Simulation summary

cadmium germanium phosphide (CdGeP₂) [P4̄m2, #115], lattice parameters set to ZnGeP₂ values; HSE06; theoretical Eg (direct) 0.768 eV [experimental value: unstrained CdGeP2 (I-42d): band gap 1.7 eV (single crystal, absorption edge and electroreflectance)]